Q: What does GGA-PBEsol give for SrNi<sub>2</sub>As<sub>2</sub> (space group I4/mmm) (+2% biaxial strain in the (001) plane)?
A: The computed VBM–CBM gap is 0.0 eV.
Experimentally, unstrained SrNi2As2 (I4/mmm) has a band gap of 0 eV (a metal, no gap).

Q: What does r²SCAN give for Ac3Ge (space group P63/mmc)?
A: The formation energy from the elements is -0.2 eV per atom.

Task: estimate the r2SCANh result for titanium dioxide (space group P4<sub>2</sub>/nmc) (on the lattice of HfO2).
Answer: computed smallest direct gap 3.356 eV
Experimentally, unstrained TiO2 (anatase, I41/amd) has a smallest direct gap of 3.5 eV.

Task: estimate the GGA-PBEsol result for MgNb3 (space group Pm-3m).
Answer: cell volume per atom 18 Å³/atom

Q: What does SevenNet-l3i5 (machine-learned potential) give for Zr<sub>3</sub>CN<sub>2</sub> (space group C2/m) (+1% uniaxial strain along [100])?
A: The cell volume per atom is 13 Å³/atom.

Q: What does GGA-PBE give for GaGeSbS4 (space group I-4m2)?
A: The near-Fermi-level density of states (DOS, window half-width ≈ 0.2 eV) is 0.185 states/eV per atom.

Task: estimate the PBE+D3(BJ) result for CdHgBr4 (space group P-4m2) (+1% biaxial strain in the (001) plane).
Answer: (001) out-of-plane strain -1.643 %

Q: What does r²SCAN give for InGaN2 (space group Pmmn)?
A: The computed smallest direct gap is 0.827 eV.
Experiment gives In0.5Ga0.5N (alloy, wurtzite, P63mc) a band gap of 1.75 eV (film, 295 K, optical absorption).

Task: estimate the GGA-PBE result for BST50 (space group P4/mmm) (P4/mmm order with 33% unlike pairs).
Answer: cell volume per atom 13 Å³/atom

Task: estimate the RPBE result for CuMgSe2 (space group R3m).
Answer: near-Fermi-level density of states (DOS, window half-width ≈ 0.2 eV) 0.724 states/eV per atom and Fermi-surface average of v<sub>F</sub> 3.006 10⁵ m/s

Task: estimate the GLLB-SC result for Al2PAs (space group P3m1).
Answer: computed VBM–CBM gap 2.8 eV

Task: estimate the GGA-PBEsol result for ordered ZnSe<sub>0.75</sub>Te<sub>0.25</sub> (space group P3m1).
Answer: unit cell dimension a 4.058 Å, cell length c 13.34 Å, theoretical density 5.466 g/cm^3 and mean nearest-neighbour (NN) spacing 2.463 Å

Task: estimate the GGA-PBEsol result for HfTaC<sub>2</sub> (space group P-4m2).
Answer: K<sub>0</sub> 203 GPa

Q: What does HSE03 give for fergusonite lutetium tantalate (space group C2/c)?
A: The computed smallest direct gap is 5.514 eV.

Q: What does GGA-PBE give for Sr<sub>6</sub>N<sub>2</sub>BiAs (space group Fm-3m)?
A: The C44 is 35.86 GPa, the Poisson's ratio ν<sub>H</sub> in the Hill approximation is 0.173, the aggregate compressional wave velocity V<sub>P</sub> is 4.395 km/s, the aggregate shear-wave velocity V<sub>S</sub> is 2.763 km/s and the Debye temperature Θ<sub>D</sub> from the average sound velocity is 298.2 K.

Q: What does GGA-PBEsol give for WMoO6 (space group P21) (+2% biaxial strain in the (001) plane) (remark: doubtful)?
A: The electron effective mass m* is 0.41 mₑ.

Q: What does GW (G0W0@PBE) give for rock-salt rubidium iodide (space group Fm-3m)?
A: The computed smallest direct gap is 5.935 eV.
Experimentally, RbI (Fm-3m) has a band gap of 6.1 eV (rocksalt).

Q: What does GGA-PBEsol give for BAlAsSb (space group P3m1)?
A: The cell volume per atom is 21 Å³/atom.

Task: estimate the LDA result for NiAs-type NiTe (space group P63/mmc) (-1% biaxial strain in the (0001) plane) (remark: without LO-TO splitting).
Answer: highest optical phonon frequency at Γ 211 cm-1

Q: What does SevenNet-l3i5 (machine-learned potential) give for Ba<sub>2</sub>ZrPbO<sub>6</sub> (space group P4/mmm)?
A: The G<sub>VRH</sub> is 73.28 GPa, the Young's modulus (Voigt–Reuss–Hill average) is 184.2 GPa, the Poisson's ratio ν<sub>H</sub> in the Hill approximation is 0.257, the aggregate compressional wave velocity V<sub>P</sub> is 5.663 km/s, the aggregate shear-wave velocity V<sub>S</sub> is 3.240 km/s and the Debye temperature Θ<sub>D</sub> from the average sound velocity is 426.1 K.

Q: What does PET-MAD-S 1.6 (machine-learned potential) give for ordered Sc<sub>0.5</sub>In<sub>0.5</sub>N (space group P3m1) (remark: without LO-TO splitting)?
A: The highest optical phonon frequency at Γ is 655 cm-1.

Task: estimate the GGA-PBEsol result for antimony trioxide (space group Pccn).
Answer: unit cell dimension a 4.903 Å, lattice parameter b 12.26 Å, cell length c 5.381 Å, theoretical density 5.984 g/cm^3, mean nearest-neighbour (NN) spacing 2.021 Å and shortest Sb–neighbor distance in the first coordination shell 2.010 Å
Experiment gives Sb2O3 (Pccn) a = 4.891, b = 12.43, c = 5.406 Å (beta, orthorhombic valentinite, 20 K, powder neutron diffraction, on the paper's own axes) and a density of 5.67 g/cm³ (valentinite).

Task: estimate the LDA result for NaCl-type cadmium telluride (+0.5% biaxial strain in the (001) plane).
Answer: computed VBM–CBM gap 0.0 eV
In experiments on unstrained CdTe (F-43m), the band gap is 1.56 eV (bulk).

Q: What does GGA-PBEsol give for HfVO<sub>4</sub> (space group I-4m2)?
A: The magnetic moment is 0.2 Bohr magnetons per atom.